Calculated properties

Calculations on Hf3Ni7Si4 (C2/m, #12) with r²SCAN yield a theoretical bandgap energy of 0.00 eV.
Calculations on BiSb7Te12 (C2/m) with HSE06+D3 yield a theoretical bandgap energy of 0.23 eV.
Calculations on CdZn2S3 (Cc, #9) with an optimally tuned hybrid with spin-orbit coupling yield a theoretical bandgap energy of 3.38 eV.
With DD-RSH-CAM with spin-orbit coupling, we obtain for orthorhombic strontium stannate (Pnma, #62) a theoretical bandgap energy of 4.85 eV. As measured, SrSnO3 (Pnma) has an optical gap of 3.88 eV (orthorhombic, powder, UV-Vis reflectance).
With r²SCAN, we obtain for BaGa(BO3)F2 (P6_3/m, #176) a theoretical bandgap energy of 6.02 eV.
With r²SCAN, we obtain for UNi2Si2 (I4/mmm, #139) a theoretical bandgap energy of 0.00 eV. When UNi2Si2 (I4/mmm) is measured, the band gap is 0 eV (ThCr2Si2 type, a metal, no gap).
With r2SCAN+rVV10, we obtain for delafossite CuGaO2 (R-3m) a theoretical bandgap energy of 1.28 eV. In the lab, it shows a band gap of 2.55 eV (powder, optical absorption).
With r2SCAN+rVV10, we obtain for Li2Tl2SnTe4 (Ibam, #72) a theoretical bandgap energy of 0.61 eV.
Calculations on Zn3In2F8 (C2/m) with HSE06 yield a theoretical bandgap energy of 3.67 eV.
With HSE06, we obtain for RuBe3Cd4Sn8P16 (I-4, #82) a theoretical bandgap energy of 0.00 eV.
Calculations on Sr5Nb4O15 (P-3c1, #165) with HSE06 yield a theoretical bandgap energy of 4.39 eV. As measured, it has a band gap of 4.04 eV (powder, diffuse reflectance onset).
Calculations on Cu2MgSiSeS3 (Cm) with HSE06 yield a theoretical bandgap energy of 2.69 eV.
Calculations on La3SnN2 (P6_3/mmc, #194) with HSE06 yield a theoretical bandgap energy of 0.00 eV.
With HSE06, we obtain for YInTe3 (Cmc2_1, #36) a theoretical bandgap energy of 1.44 eV.
With HSE06, we obtain for Al35NbN36 (P3m1) a theoretical bandgap energy of 2.26 eV.
Calculations on GeSb2Te4 (GST124) (R3m, #160) with HSE06 yield a theoretical bandgap energy of 0.43 eV.